According to DFT (PBEsol), YAlN2 [P4/mmm] has an elastic Debye temperature of 760.1 K.

According to DFT (PBE), γ'-molybdenum monocarbide [P63/mmc] (on the lattice of MoN) (remark: doubtful) has a density of states at the Fermi level of 0.333 states/eV per atom.

At the DFT (r2SCAN) level, CrB-type HfAl (at 20 GPa) shows a density of states within about 0.2 eV of the Fermi level of 0.455 states/eV per atom, a mean Fermi velocity of 5.470 10⁵ m/s and a melting point of 2362 K. When HfAl (Cmcm) at ambient pressure is measured, the melting point is 2073 K (congruent melting point from the assessed Al-Hf phase diagram).

At the HSE06@PBE level, CsMgBr3 [P63/mmc] shows a computed band gap of 5.41 eV.

According to DFT (PBE), BaPbSr2Hf4O12 [I4/mmm] (+1% biaxial strain in the (001) plane) has an electron effective mass of 0.83 m_e.

According to DFT (PBE), Rb2IBr [P4/mmm] has a volume of 41.1 Å³/atom.

At the vdW-DF2 level, Ge3Si3N8 [P-6] (remark: doubtful: it includes the strain energy of another functional's geometry) shows a formation energy of -0.48 eV/atom.

According to SevenNet-0 (machine-learned potential), LaLuAl2O6 [R32] has a formation energy of -3.32 eV/atom.

At the WC level, B2 LuAu (+2% biaxial strain in the (001) plane) shows a mean Fermi velocity of 7.089 10⁵ m/s and a mean in-plane stress, positive in tension of 2.250 GPa.

At the PET-OMat-S (machine-learned potential) level, C11b NbSi2 [I4/mmm] (+0.5% biaxial strain in the (001) plane) shows an energy relative to the unstrained cell of 0.767 meV/atom and a mean in-plane stress, positive in tension of 1.643 GPa.

At the DFT (r2SCAN) level, SnSiO4 [Pc] (+1% uniaxial strain along [010]) shows an electron effective mass of 0.57 m_e.

According to PBE+D3(BJ), palladium disulfide [Pbca] has a density of states within about 0.4 eV of the Fermi level of 0.224 states/eV per atom.